DFT results

Formula, Symmetry, System, Method, Calculated band gap [eV], expt.
C7H6FN3O4S2, "P1, #1", -1.2% biaxial strain in the (001) plane, B1WC, 4.63, -
In4BiS3, "I4/mmm, #139", -, HISS, 0.00, -
TaMo3S8, Imm2, -, r2SCAN-L, 0.00, -
omega-phase Ti, -, +1% uniaxial strain along [0001], HSE, 0.00, "unstrained Ti (hexagonal): band gap 0 eV (a metal, no gap)"
NbV5, "Cmmm, #65", -1% biaxial strain in the (001) plane, HSE, 0.00, -
Y2GaAlN4, "C2/m, #12", on the lattice of Y2ScAlN4, revTPSS, 1.09, -
CrRu5, P-62m, -, vdW-DF3-opt1, 0.00, -
InGa2B2Sb5, "R3m, #160", -, GGA-PBEsol, 0.00, -
MgZn3Se4, "P3m1, #156", -, GGA-PBEsol, 1.39, -
Hg6Se5Te, P-3m1, on the lattice of Sn6Se5Te, MN12-SX, 0.00, -
Hf3NbRu3Co, "Amm2, #38", on the lattice of Ti3NbRu3Co, r²SCAN, 0.00, -
SrCaLa2Ag2Se6, Pm, on the lattice of SrCaLa2Ag2Te6, r2SCAN0, 3.02, -
KSnAs, "P63mc, #186", -, DFT-LDA, 0.39, "band gap 0.65 eV (powder, diffuse reflectance)"
Sn2Cu5S7, "C2, #5", +2.4% biaxial strain in the (100) plane, LAK, 0.00, "Sn2Cu5S7 (C2): optical gap 1.45 eV (film, 298 K, slight Cu2-xS impurity, Tauc plot)"
C7H8Se, P21, at 2 GPa, r2SCAN+D3(BJ), 3.13, -
Re2SSeTe2, "P3m1, #156", -, MN12-SX, 0.00, -